beta-tritin tetranitride, (0001) surface, 6.9 Å thick film | PBE | valence band maximum below the vacuum level 5.80 eV [experimental value: Sn3N4 (Fd-3m): ionisation energy = 5.9 eV (film)]
In2PSb, (11-20) film, about 9 Å thick ({110} on the underlying cubic axes), with Bi for the outermost Sb | rVV10 | valence band maximum below the vacuum level 4.69 eV